Calculated properties

r²SCAN+U gives ferropseudobrookite (FeTi2O5) a magnetization M of 0.00 Bohr magnetons per atom.

the study of a defect (r²SCAN, against HSE06's band edges, with one trapped carrier's self-interaction removed) predicts that a Bi substitutional on Te in BeTe (space group F-43m, No. 216) has a mid-gap defect formation energy in the most favourable chemical-potential limit of 1.22 eV.

r2SCAN meta-GGA gives LaNiAsO (space group P4/nmm, No. 129) a magnetization M of 0.00 Bohr magnetons per atom.

r2SCAN meta-GGA predicts that TiV2Mo3B4(113) (space group Amm2, No. 38) has an E_surf of 3.42 J/m2.

r2SCAN meta-GGA predicts that Zr3Fe4Si4 (space group Immm, No. 71) (no spin) has a volume of 14.1 Å³ per atom.

r2SCAN meta-GGA predicts that CsRb2SiF7 (space group P4/mbm, No. 127) has a volume of 17.2 Å³ per atom. Experimentally, CsRb2SiF7 (P4/mbm) has a volume of 17.59 Å³/atom (diffraction).

HSE06 hybrid DFT gives LuCuS2 (space group P3m1) an E_form of -1.55 eV/atom.

r2SCAN meta-GGA gives Hf6Zn6N (space group Fd-3m) an E_form of -0.55 eV/atom.